{"compound": "CrAg3Te4", "space_group": "P-43m", "method": "DFT-LDA", "magnetization M [Bohr magnetons per atom]": 0.14}
{"compound": "BaRuNiAs2", "space_group": "I-4m2", "method": "DFT (PBEsol)", "formation energy from the elements [eV/atom]": -0.66}
{"compound": "Mn6Bi3Se2S", "space_group": "C2/m", "method": "HSE06 hybrid DFT", "remark": "not the ground state", "formation energy from the elements [eV/atom]": -0.49}
{"compound": "Pb3SnS4", "space_group": "P4/mmm", "method": "DFT (PBEsol)", "formation energy from the elements [eV/atom]": -0.52}
{"compound": "Li2MgZnAs2", "space_group": "P-4m2", "method": "PET-OMAD-S (machine-learned potential)", "second-order elastic constant C44 [GPa]": 9.04, "isotropic Poisson ratio (VRH)": 0.308, "polycrystalline P-wave velocity [km/s]": 4.014, "S-wave velocity of the polycrystalline material [km/s]": 2.114, "Debye temperature derived from elastic moduli [K]": 267.4}
{"compound": "InGaP2", "space_group": "Cm", "method": "HISS", "average volume per atom [Å³/atom]": 22.5}
{"compound": "Ta3W2", "space_group": "R-3m", "method": "EAM (force field)", "lowest zone-centre optic mode frequency (negative when imaginary) [cm^-1]": 120.4}
{"compound": "zincblende gallium(III) nitride", "space_group": "F-43m", "system": "+1.5% [111] uniaxial strain", "method": "r2SCAN meta-GGA", "E(ε) − E(0) [meV atom⁻¹]": 2.938, "uniaxial stress (tension positive) [GPa]": 5.613}
{"compound": "V2Mo", "space_group": "Fmmm", "method": "SOGGA", "density of states within about 0.2 eV of the Fermi energy [states/eV per atom]": 1.111, "avg. Fermi velocity vF [10⁵ m/s]": 4.440}
{"compound": "Al2B4N5Sb", "space_group": "R3", "method": "DFT (PBEsol)", "bulk elastic modulus [GPa]": 173}
{"compound": "frohbergite (iron ditelluride)", "system": "pressure: 4.5 GPa", "experimental value": "FeTe2 (Pnnm) at ambient pressure: volume 21.44 Å³/atom (diffraction)", "method": "r2SCAN meta-GGA", "average volume per atom [Å³/atom]": 20.3}
{"compound": "CuNbO3", "space_group": "C2/m", "system": "-1% biaxial strain parallel to (001)", "experimental value": "unstrained CuNbO3 (C2/m): smallest direct gap 2.09 eV (powder, diffuse reflectance)", "method": "HSE06 hybrid DFT", "calculated minimum vertical band gap [eV]": 2.471, "E(ε) − E(0) [meV atom⁻¹]": 1.059, "average of the two in-plane principal stresses (tension taken as positive) [GPa]": -1.230}
{"compound": "La2AgSn", "space_group": "Fm-3m", "method": "HSEsol", "density of states within about 0.2 eV of the Fermi energy [states/eV per atom]": 0.745, "avg. Fermi velocity vF [10⁵ m/s]": 2.823}
{"compound": "K2LaYO4", "space_group": "P2/m", "system": "[010], [001] shear strain component = +3.38%", "method": "DFT-LDA", "calculated minimum vertical band gap [eV]": 3.449}
{"compound": "Mg5HgSe4Te2", "space_group": "P3m1", "method": "r2SCAN meta-GGA", "formation energy from the elements [eV/atom]": -1.12}
{"compound": "Sr2MgAl", "space_group": "R3m", "system": "lattice fixed to that of Sr2MgZn", "method": "HSE06 hybrid DFT", "calculated bandgap [eV]": 0.00}
{"compound": "CdIn2GeSbAs3", "space_group": "Cm", "method": "DFT (PBEsol)", "bulk elastic modulus [GPa]": 54}
{"compound": "ε-indium(II) selenide", "space_group": "P-6m2", "system": "+1% [11-20] uniaxial strain", "method": "r²SCAN+D3(BJ)", "E(ε) − E(0) [meV atom⁻¹]": 0.541, "uniaxial stress (tension positive) [GPa]": 0.582}
{"compound": "Hg2SiSe4", "space_group": "I-4", "method": "DFT (PBEsol)", "orientationally averaged effective hole mass (harmonic average) [m0]": 0.682, "GH [GPa]": 18.35, "Young's modulus (Voigt–Reuss–Hill average) [GPa]": 46.89, "second-order elastic constant C11 [GPa]": 57.23, "second-order elastic constant C12 [GPa]": 35.40, "second-order elastic constant C13 [GPa]": 24.32}
{"compound": "MgCd2S3", "space_group": "P3m1", "system": "+2.4% biaxial strain in the (0001) plane", "method": "DFT (PBEsol)", "a [Å]": 4.184, "lattice constant c [Å]": 9.764, "density ρ [g cm⁻³]": 3.874, "mean nearest-neighbor separation [Å]": 2.500, "minimum distance from Cd to its nearest neighbors [Å]": 2.534, "maximum first-shell bond length around cadmium [Å]": 2.544}
{"compound": "rhombohedral barium titanium oxide", "system": "+3% biaxial strain parallel to (10-10)", "experimental value": "unstrained BaTiO3 (R3m): highest zone-centre phonon 522 cm⁻¹ (single crystal, Raman scattering)", "method": "DFT (PBEsol)", "remark": "without LO-TO splitting", "highest Γ-point phonon frequency [cm^-1]": 558}
{"compound": "Hf3VC4", "space_group": "Pm-3m", "method": "DFT (PBEsol)", "formation energy from the elements [eV/atom]": -0.78}
{"compound": "IrO2 (iridium dioxide)", "space_group": "P4_2/mnm", "system": "-2.4% biaxial strain parallel to (110)", "method": "HSE06 hybrid DFT", "density of states within about 0.2 eV of the Fermi energy [states/eV per atom]": 0.352}
{"compound": "MnIr3", "space_group": "Pm-3m", "method": "DFT (PBEsol)", "magnetization M [Bohr magnetons per atom]": 0.48}